DFT results

formula & space group & case & measured & method & remark & result \\
\hline
L12 TiPd$_{3}$ & - & at the lattice parameters of TiZn$_{3}$ & - & LAK & doubtful & DOS within ~0.2 eV of E$_{F}$ 0.344 states/eV per atom \\
Nb & - & - & shear modulus = 37.2 GPa (293 K, isotropic aggregate), Young's modulus = 104 GPa (298 K, dynamic impact), C11 = 246 GPa (bcc), C12 = 134 GPa, C44 = 28.7 GPa (bcc, single crystal, adiabatic), Poisson's ratio = 0.38 & PBEsol & - & arithmetic mean of the Voigt and Reuss shear moduli 32.45 GPa; Hill-averaged Young's modulus 91.97 GPa; elastic modulus C$_{11}$ 270.8 GPa; elastic modulus C$_{12}$ 141.2 GPa; elastic modulus C$_{44}$ 19.63 GPa; ν (Hill average) 0.417 \\
rhombohedral CdCN$_{2}$ & #166 & - & a = 3.532, c = 14.555 Å (diffraction) & PBEsol & - & a 3.535 angstrom; c-axis lattice parameter 14.53 angstrom; calculated density 4.827 g cm⁻³; mean NN distance 1.517 angstrom; minimum distance from N to its nearest neighbors 1.235 angstrom; maximum first-shell bond length around nitrogen 1.235 angstrom \\
tetragonal AgLi & #141 & - & - & PET-OMAD-S (machine-learned potential) & - & B$_{0}$ 51 GPa \\
LaYRu6B4 & P6/mmm & - & - & PET-OMAD-S (machine-learned potential) & - & enthalpy of formation -0.42 eV/atom \\
SnSi7 & I-42m & - & - & r2SCAN & - & volume 21.6 Å3/atom \\
cubic CuIr$_{3}$ & #221 & - & - & PBEsol & - & enthalpy of formation 0.23 eV/atom \\
CsBrF6 & R-3 & - & - & PBEsol & doubtful & average electron effective mass 3.07 mₑ \\
TiN & - & - & - & r2SCAN & - & e-ph coupling constant 0.761; electronic mean free path ℓ at 300 K 3.699 nm \\
InP & - & at 1.5 gigapascals & InP (zincblende, F-43m) at ambient pressure: a = 5.869 Å (table headed low temperature), density = 4.78 g/cm³ & PBEsol & - & a 5.838 angstrom; calculated density 4.868 g cm⁻³; mean NN distance 2.528 angstrom; minimum distance from In to its nearest neighbors 2.528 angstrom; maximum first-shell bond length around indium 2.528 angstrom; relative volume change -2.103 % \\
tetragonal Li$_{2}$CN$_{2}$ & #139 & - & - & r2SCAN & - & hole effective mass (harmonic mean over directions) 1.130 mₑ \\
zinc-blende GaAs & F-43m & +1.5% shear strain between [110] and [001] & unstrained GaAs (F-43m): band gap = 1.42 eV (298 K, direct) & rVV10 & - & calculated minimum direct band gap 0.163 eV \\